Simulation summary

Crystal  Space group  Case  Theory  Remark  E$_{vac}$ − E$_{VBM}$ [eV]  observed
LiAlP2S6  C2/c  sheet, 2 layers  LDA  -  6.6  -
SbSeCl  #186  two-dimensional crystal, 2 layers  GAM  doubtful  6.6  -
Al5NP3As  Imm2  (100) surface, 5.6 Å film  r2SCAN  -  5.0  -
cubic WCaBa$_2$O$_6$  -  (1 1 0)-oriented surface, 8.9 Å film  HSE06  -  6.2  -
NbTaO$_5$  #11  (0 1 0)-oriented surface, 5.7 Å film  r2SCAN  -  6.4  -
TlOCl  #59  two-dimensional crystal, 3 layers  r²SCAN+rVV10  -  7.8  -
ScAgSnS3  Cmcm  (010) surface, 13.7 Å film  r2SCAN  -  5.3  -
NiBi2F8  -  sheet  HSE06  -  9.2  -
Hf2Se3Te  Pm  sheet, 2 layers  rVV10  -  5.1  -
TeO2  Ima2  (010) surface, 13.1 Å film  PBEsol  -  6.7  -
La$_2$GeI$_2$  -  two-dimensional crystal  vdW-DF3-opt1  -  5.1  -
Ra$_2$AsI  #166  (11$\bar{2}$0)-oriented surface, 9.8 Å film  LDA  -  3.3  -
GaInYN$_3$  -  (100)-oriented film, about 11 Å thick (on the ordered crystal's own axes), with Sb for the outermost N  LDA  -  4.4  -
Pb$_4$SSe$_2$Te  #160  (11$\bar{2}$0)-oriented surface, 4.3 Å film  HSE03  -  5.1  -
SnLiBr$_3$  #161  (11$\bar{2}$0)-oriented surface, 14.4 Å film  PBEsol  -  6.3  -
CdMgSSe  #123  (1 1 0)-oriented surface, 13.6 Å film  HISS  doubtful: this k-mesh is coarse for a metal  5.6  -
RuAsSe  #14  (1 1 0)-oriented surface, 8.2 Å film  LDA  -  5.2  -
CaPSe$_3$  #14  (1 0 0)-oriented surface, 11.3 Å film  vdW-DF2  -  5.8  -
LuAgTe2  P-3m1  (10-10) surface, 11.1 Å film  PBEsol  -  4.9  -
CdCu$_2$GeS$_4$  #121  (1 0 0)-oriented surface, 5.5 Å film  SG4  -  5.3  -
Sn$_2$MnO$_2$Cl$_2$  #12  two-dimensional crystal, 2 layers  HSEsol  not the ground state  6.2  -
γ-PbCsI$_3$  #62  (0 1 0)-oriented surface, 9.5 Å film  HSE12  -  6.4  PbCsI3 (orthorhombic perovskite, Pnma): ionisation energy 6.25 eV (film, UPS with fitted band onset)
AlInAsSb  #156  (11$\bar{2}$0)-oriented surface, 10.8 Å film  LDA  -  5.0  -
FeRuSrO$_6$  #149  (11$\bar{2}$0)-oriented surface, 10.1 Å film  r²SCAN+rVV10  -  6.0  -